First-principles data

DFT (r2SCAN) run on Ag2FeSn3Se8 (#166) finished: ⟨q_Bader⟩(Ag) = 0.35 e, ⟨q_Bader⟩(Fe) = 1.07 e, ⟨q_Bader⟩(Sn) = 1.34 e, ⟨q_Bader⟩(Se) = -0.72 e
DFT (r2SCAN) run on PtAg14Au (#38) finished: zz component of the Pt electric-field-gradient tensor in its principal axis system = -4.11 ×10²¹ V/m², η of the EFG at Pt = 0.47, zz component of the Au electric-field-gradient tensor in its principal axis system = -13.8 ×10²¹ V/m², η of the EFG at Au = 0.01, absolute value of eQV_zz/h at the gold nucleus = 182 MHz, highest nuclear quadrupole resonance frequency of gold = 91.1 MHz
DFT (r2SCAN) run on Sr2Pd4AuSn3 (P-4m2) finished: modulus of elasticity in shear = 11.4 GPa
DFT (r2SCAN) run on RbCoH3 (#194) finished: absolute value of eQV_zz/h at the cobalt nucleus = 7.50 MHz, highest nuclear quadrupole resonance frequency of cobalt = 1.61 MHz
DFT (r2SCAN) run on BaIr2B2 (#70) finished: absolute value of eQV_zz/h at the iridium nucleus = 714 MHz, highest nuclear quadrupole resonance frequency of iridium = 364 MHz
DFT (r2SCAN) run on CoNi2AuAl4 (R-3m), 197Au Mössbauer spectrum finished: Au Mössbauer ΔEQ = 0.36 mm/s, zz component of the Au electric-field-gradient tensor in its principal axis system = 3.42 ×10²¹ V/m², η of the EFG at Au = 0.00
DFT (r2SCAN) run on In4GaSn2 (#166) finished: energy above hull (E_hull) = 86 meV per atom
DFT (r2SCAN) run on Cu2ZnSiTe2S2 (C2) finished: hole polaron effective mass = 1.0 m_0
DFT (r2SCAN) run on ZrV4Mn5 (#123) (remark: may be wrong, to judge by measurements) finished: spin wave stiffness D = 5590 meV Å², exchange stiffness coefficient = 58 pJ/m
r2SCAN with HSE06 band edges run on Cd2ZnS3 (Imm2), interstitial Cd, in the growth that favours it most (remark: further charges may be stable) finished: formation energy (EF = Eg/2) = 0.91 eV
r2SCAN+SOC run on Ti3Co (#63) finished: mL(Co) with spins along the c direction = 0.025 Bohr magnetons, orbital moment μL of Co for spins parallel to the a axis = 0.016 Bohr magnetons
hybrid DFT (HSE06) run on CeMoF6 (#149) finished: calculated smallest direct gap = 4.60 eV
r2SCAN+rVV10 run on Si(111) [Fd-3m]/Bi2O2Se(101) [I4/mmm] finished: work of interfacial separation = 1.81 J/m²
DFT (r2SCAN) run on NiPd5 (Cmmm) finished: intraband plasma frequency = 5.56 eV, root mean square (RMS) electron velocity on the Fermi surface = 4.40 ×10⁵ m/s, ρλ = 9.03 ×10⁻¹⁶ Ω m², minimum plasma energy ħω_p = 5.34 eV, maximum plasma energy ħω_p = 5.82 eV, resistivity–mean free path product along the best axis = 8.21 ×10⁻¹⁶ Ω m²
r2SCAN+U+rVV10 shifted to the HSE06 gap run on Tl2Hg2NiCl8 (#12) finished: energy at which direct absorption first reaches 1 per micrometre = 3.73 eV, calculated absorption onset relative to the band gap = 0.37 eV, energy at which direct absorption first reaches 10 per micrometre = 4.08 eV, direct absorption coefficient at 589 nm = 0.00 per μm, ideal solar cell efficiency for a 0.5 μm thick absorber with direct absorption only = 0.9 %
GW (G0W0 from r2SCAN) run on stannite CZTS finished: calculated smallest direct gap = 0.99 eV, calculated band gap including spin-orbit coupling = 0.97 eV, calculated SOC-corrected minimum direct gap = 0.97 eV
r2SCAN+rVV10 run on CdBeTe2 (#8) finished: 1D u_rms(Cd) at 0 K = 0.046 Å, 1D u_rms(Be) at 0 K = 0.073 Å, 1D u_rms(Te) at 0 K = 0.040 Å
r2SCAN+SOC run on TaFeRuGe (F-43m) finished: mL(Ru) with spins along the c direction = 0.013 Bohr magnetons, orbital moment μL of Ru for spins parallel to the a axis = 0.003 Bohr magnetons
r2SCAN with HSE06 band edges run on Rb2NaAl6F21 (#5), vanadium-on-aluminum substitution, growth environment most conducive to this defect, lattice site 4c (0.19, 0.22, 0.31) (remark: By its imaginary polar vibration the perfect crystal would distort at 0 K, and these numbers are for the undistorted form) finished: E_f(q = +2, EF = E_VBM) = -5.07 eV, E_f(q = +1, EF = E_VBM) = -3.62 eV, E_f(q = 0, EF = E_VBM) = 0.22 eV, E_f(q = -1, EF = E_VBM) = 7.11 eV
r2SCAN+rVV10 with HSE06 band edges run on InPS4(100) [I-4] deposited on Pb2ZrTiO6(110) [I4mm] [perovskite (100)] (remark: this method missed its lab check) finished: conduction-band offset (InPS4 minus Pb2ZrTiO6) = -1.13 eV
r2SCAN+rVV10 and r2SCAN run on ZnIn2Te3Se (#1) finished: hole polaron effective mass = 0.43 m_0
DFT (r2SCAN) run on HfAuIn2 (#123) finished: absolute value of eQV_zz/h at the gold nucleus = 238 MHz, highest nuclear quadrupole resonance frequency of gold = 119 MHz
DFT (r2SCAN) run on Ir2ZrAl (#123) finished: zz component of the Ir electric-field-gradient tensor in its principal axis system = -4.39 ×10²¹ V/m², η of the EFG at Ir = 0.00, absolute value of eQV_zz/h at the iridium nucleus = 86.6 MHz, highest nuclear quadrupole resonance frequency of iridium = 43.3 MHz
DFT (r2SCAN) run on SrPt2In7 (#139) finished: zz component of the Pt electric-field-gradient tensor in its principal axis system = 2.95 ×10²¹ V/m², η of the EFG at Pt = 0.00
r2SCAN+U+rVV10 run on KMnH2Cl8 (P-1) finished: calculated energy band gap = 0.45 eV
DFT (r2SCAN) run on ZrNiRhIr (Pmmm) finished: zz component of the Ir electric-field-gradient tensor in its principal axis system = -11.4 ×10²¹ V/m², η of the EFG at Ir = 0.75
r2SCAN+SOC run on MgZr4O9 (#12), free holes (remark: The holes are so heavy that they may hop rather than move in bands, which the calculation assumes) finished: max. power factor/τ (T = 900 K) = 4.2 ×10¹⁰ W/(m K² s)
DFT (r2SCAN) run on BaCoOS (#63), Co 2p level, reference: CoTe2, in space group 164 finished: VBM-referenced binding energy (BE) = 778.70 eV, XPS chemical shift = 0.64 eV, screening correction to the initial-state core-level shift = 0.31 eV
HSE06+SOC run on 4H-zinc sulfide, free holes finished: thermopower at 600 K for a doping level of 1e+18 cm⁻³ = 661 μV/K, thermopower at 600 K for a doping level of 1e+19 cm⁻³ = 463 μV/K, thermopower at 600 K for a doping level of 1e+20 cm⁻³ = 271 μV/K, thermopower at 600 K for a doping level of 1e+21 cm⁻³ = 108 μV/K
DFT (r2SCAN) run on NiAs2O (C2/m) finished: ⟨q_Bader⟩(Ni) = 0.96 e, ⟨q_Bader⟩(As) = 0.03 e, ⟨q_Bader⟩(O) = -1.03 e
r2SCAN with HSE06 band edges run on scheelite-type dysprosium niobate, dysprosium antisite on the niobium site, at the defect's most favorable μ limit finished: E_f(q = -1, EF = E_VBM) = 4.43 eV, E_f(q = -2, EF = E_VBM) = 5.68 eV
DFT (r2SCAN) run on 6H-strontium manganite (#194) finished: critical temperature for antiferromagnetic order = 171 K, magnetic transition temperature from mean-field theory (MFT) = 290 K, spin-wave bandwidth = 70 meV, spin-wave velocity along the fastest direction = 12 km/s; vs experiment: Néel temperature = 235 K (by magnetic susceptibility)